With PBEsol+D3(BJ), we obtain for Cs2Bi2O5 (P1) (remark: doubtful: it includes the strain energy of another functional's geometry) a formation enthalpy of -1.32 eV per atom.

Calculations on Sc2Se2Te (Immm) with DFT-HSE06 yield a formation enthalpy of -1.77 eV per atom.

Calculations on Ca2ZrSnPN3 (Pm) with DFT-r2SCAN yield a formation enthalpy of -0.94 eV per atom.

Calculations on Sr4Sb2N (I4/mmm) with SCAN+rVV10 (remark: doubtful: it includes the strain energy of another functional's geometry) yield a formation enthalpy of -1.06 eV per atom.

Calculations on Y3PSbAs (C2/m) with r²SCAN+D3(BJ) (remark: doubtful: it includes the strain energy of another functional's geometry) yield a formation enthalpy of -1.69 eV per atom.

Calculations on Ti2MoGe2 (P4/mbm) with DFT-r2SCAN yield a formation enthalpy of -0.60 eV per atom.

Calculations on K3GaH6 (Fm-3m) with DFT-HSE06 yield a formation enthalpy of -0.11 eV per atom.

Calculations on Sr2Ca (I4/mmm) with DFT-HSE06 (remark: doubtful: it includes the strain energy of another functional's geometry) yield a formation enthalpy of 0.02 eV per atom.

With rVV10, we obtain for Hf2SnS6 (P-31m) a formation enthalpy of -1.24 eV per atom.

Calculations on Ta5WPt2 (P-4m2) with DFT-r2SCAN yield a formation enthalpy of -0.38 eV per atom.

With BLYP, we obtain for Pb2CdSeTe2 (P3m1) (remark: doubtful: it includes the strain energy of another functional's geometry) a formation enthalpy of -0.40 eV per atom.

With mBEEF, we obtain for Ba3Y4O9 (R3) (remark: doubtful: it includes the strain energy of another functional's geometry) a formation enthalpy of -3.52 eV per atom.

Calculations on Ag6ZrSnSe8 (Amm2) with PET-OMat-S (machine-learned potential) yield a formation enthalpy of -0.32 eV per atom.

With PET-OMat-S (machine-learned potential), we obtain for ZrCoCu2 (I4/mmm) a formation enthalpy of -0.18 eV per atom.

Calculations on Hf2AgPdCu2 (I4/mmm) with DFT-r2SCAN yield a formation enthalpy of -0.30 eV per atom.

With DFT-HSE06, we obtain for rutile MgF2 a formation enthalpy of -3.69 eV per atom. Experiment gives MgF2 (P42/mnm) a formation enthalpy of -1124 kJ/mol (298 K, experimental value from the JANAF tables).

Calculations on a sheet of Hf2SnSe6 (C2/m) (1 layer) with SevenNet-0 (machine-learned potential) (remark: doubtful: it includes the strain energy of another functional's geometry) yield a formation enthalpy of -1.03 eV per atom.

With PET-OMat-S (machine-learned potential), we obtain for Y2CrMoCSi2 (Cm) a formation enthalpy of -0.60 eV per atom.

With DFT-r2SCAN, we obtain for Sn4S5 (I4/m) a formation enthalpy of -0.41 eV per atom.

Calculations on Ti8SnGeN4O2 (Imm2) with DFT-HSE06 yield a formation enthalpy of -1.67 eV per atom.

Calculations on PbAl2ZrO6 (P-3m1) with r²SCAN+rVV10 yield a formation enthalpy of -2.79 eV per atom.

Calculations on LaAg3In2 (P6_3/mmc) with DFT-HSE06 (remark: doubtful: it includes the strain energy of another functional's geometry) yield a formation enthalpy of -0.30 eV per atom.

With DFT-PBEsol, we obtain for Cs2K3NaI6 (Cm) a formation enthalpy of -1.60 eV per atom.

Calculations on Ir3PtAl4 (P4/mmm) with PET-MAD-S 1.6 (machine-learned potential) yield a formation enthalpy of -1.02 eV per atom.